DFT results

Zr$_{4}$SiC$_{2}$P in P$\bar{6}$m2, hexagonal was studied in OFR2 (remark: doubtful: it includes the strain energy of another functional's geometry), where its formation energy equals -1.05 eV/atom.

Within r²SCAN, molybdenum incorporated on the palladium sublattice in pyrite-type PdSe$_{2}$ (1 in 8) is found to have a lattice constant a of 6.213 Å, a mean distance from the doped site to its 6 nearest neighbours of 2.521 Å and a change in volume per atom of -1.134 %.

Within BEEF-vdW, a neutral palladium vacancy (site 5 of 5) in Y$_{3}$VPd$_{12}$ in P4/mmm, tetragonal (32-atom cell, from the pure elements) (remark: doubtful: it includes the strain energy of another functional's geometry) is found to have a formation energy of 1.53 eV.

Tl$_{2}$CSe$_{3}$ in C2/c, monoclinic was studied in r²SCAN (remark: doubtful), where its hole mass (harmonic mean over directions) equals 1.550 m_e.

the LaGaSe$_{2}$(110) surface in Cmcm, orthorhombic (8.2 Å film) was studied in GGA-PBEsol, where its work function equals 4.16 eV.

Within PBEsol+SOC, the LiAg$_{3}$Ru$_{2}$O$_{6}$(010) surface in C2/m, monoclinic (4.4 Å film) is found to have a density of states within about 0.2 eV of the Fermi level of 0.324 states/eV per atom, a largest spin moment on one atom of 0.455 μB and a largest orbital moment on one atom, in size of 0.020 μB.

A neutral Hf interstitial in HfCuGeSi in P4/nmm (32-atom cell) was studied in r²SCAN, where its density of states within about 0.4 eV of the Fermi level equals 0.252 states/eV per atom.

Neutral antisite hafnium on the platinum sublattice in HfSnPt$_{2}$Se$_{8}$ in C2/m, monoclinic (24-atom cell, from the pure elements) was studied in r²SCAN (remark: doubtful: it includes the strain energy of another functional's geometry), where its formation energy equals -2.17 eV.

Antimony incorporated on the silicon sublattice in Ba$_{3}$Ga$_{3}$Si$_{2}$NbO$_{14}$ in P321, trigonal (1 in 4) was studied in HSE06 (remark: doubtful: it includes the strain energy of another functional's geometry), where its substitution energy equals 7.46 eV.

A neutral tin vacancy in Zn$_{2}$SnSe$_{4}$ in I$\bar{4}$2m, tetragonal (35-atom cell) was studied in DD-PBE0, where its calculated widest gap near the Fermi level equals 2.220 eV and its calculated gap between filled and empty levels equals 2.220 eV.

Measurements on AgGaS2 (I-42d) find a formation enthalpy of -302.8 kJ/mol (298 K, EMF). chalcopyrite AgGaS$_{2}$ was studied in SevenNet-l3i5+D3(BJ) (machine-learned potential), where its formation energy equals -0.58 eV/atom.

The (001) surface of TiTaSn in I4/mmm (14.6 Å film) was studied in r²SCAN, where its mean distance to the nearest neighbour equals 2.819 Å, its distance between the film's outermost nuclei equals 11.92 Å and its shortest distance between two atoms equals 2.818 Å.

A neutral Zn-on-Ir antisite in Ir2AuZn3 in Cmmm (24-atom cell) was studied in r²SCAN, where its density of states within about 0.4 eV of the Fermi level equals 0.266 states/eV per atom.

Experimentally, undoped Cu2CdGeSe4 (I-42m) has a band gap of 1.29 eV (300 K). Ru substituting for Ge in stannite Cu2CdGeSe4 in I-42m (1 in 4) was studied in MS0, where its calculated widest gap near the Fermi level equals 0.317 eV and its calculated gap between filled and empty levels equals 0.317 eV.

A 2D slab of Zr$_{2}$TiMoSe$_{8}$ in C2/m, monoclinic (2 layers) was studied in LDA, where its density of states within about 0.2 eV of the Fermi level equals 0.535 states/eV per atom.

the ScPd$_{2}$Cu(100) surface in I4/mmm, tetragonal (4.0 Å film) was studied in LDA, where its work function equals 4.04 eV.

Within rev-vdW-DF2, a 2D slab of Cu$_{2}$MoSe$_{4}$ in P$\bar{4}$2m, tetragonal (2 layers) is found to have an electron affinity of 4.52 eV.

Within optB86b-vdW, the (100) surface of WNi3 in I4/mmm (8.9 Å film) is found to have a work function of 5.09 eV.

the Sc$_{2}$GeTe(11$\bar{2}$0) surface in R3m, rhombohedral (9.9 Å film) was studied in HSE06 (remark: doubtful: it includes the strain energy of another functional's geometry), where its surface energy equals 1.17 J/m2.

Within GGA-PBEsol, the SrS$_{3}$(100) surface in Aea2, orthorhombic (10.1 Å film) is found to have an ionization potential of 4.46 eV.

Bismuth incorporated on the tin sublattice (next to 3 Ag and 6 Lu) in LuAgSn in P31m, trigonal (1 in 9) was studied in BEEF-vdW (remark: doubtful: it includes the strain energy of another functional's geometry), where its substitution energy equals 0.56 eV.

Within HSE06, LiCeSn$_{2}$ in Cmcm, orthorhombic is found to have a magnetic moment of 0.25 μB/atom.

In experiments on bulk LaSF (P4/nmm), the band gap is 2.71 eV (powder, diffuse reflectance). Within HSE12s, the LaSF(11$\bar{2}$0) surface in P$\bar{6}$m2, hexagonal (12.3 Å film) is found to have a calculated band gap of 2.82 eV.

InGa$_{4}$AlAs$_{3}$N$_{3}$ in P1, triclinic was studied in r²SCAN, where its energy of mixing from InGa4AlN6 and InGa4AlAs6 in the P3 structure equals 208.0 meV/atom.

Se substituting for O in delafossite LaCuO2 in R-3m (1 in 16) was studied in AM05, where its calculated widest gap near the Fermi level equals 2.240 eV and its calculated gap between filled and empty levels equals 2.240 eV.

Within HISS, a 2D slab of ScOCl in Pmmn, orthorhombic (2 layers) is found to have an electron affinity of 3.06 eV.

the HfPd$_{2}$Au(110) surface in P4/mmm, tetragonal (9.7 Å film) was studied in GGA-PBEsol, where its surface energy equals 1.46 J/m2.

A neutral oxygen vacancy (next to 1 Mn) in Y$_{2}$MnAsO$_{8}$ in I$\bar{4}$m2, tetragonal (36-atom cell) was studied in HSE06, where its calculated widest gap near the Fermi level equals 2.302 eV, its calculated gap between filled and empty levels equals 2.302 eV, its net spin moment of the cell equals 8 μB and its largest spin moment on one atom equals 3.139 μB.

MnFe$_{2}$ZnN in P4/mmm, tetragonal was studied in GGA-PBEsol, where its density of states within about 0.4 eV of the Fermi level equals 0.879 states/eV per atom, its spin polarisation near the Fermi level equals -14.13 % and its largest spin moment on one atom equals 1.326 μB.

Within r²SCAN, TiMo$_{7}$ in P4/mmm, tetragonal is found to have a density of states within about 0.4 eV of the Fermi level of 0.518 states/eV per atom.

Tin incorporated on the aluminum sublattice (site 2 of 4) in In$_{2}$Al$_{4}$As$_{5}$Sb in P3m1, trigonal (1 in 16) was studied in HSE06 (remark: doubtful: it includes the strain energy of another functional's geometry), where its substitution energy equals 1.71 eV.

Within r²SCAN+D3(BJ), S substituting for O in Ca4PtBiO in I4mm (1 in 5) is found to have a density of states within about 0.4 eV of the Fermi level of 0.310 states/eV per atom.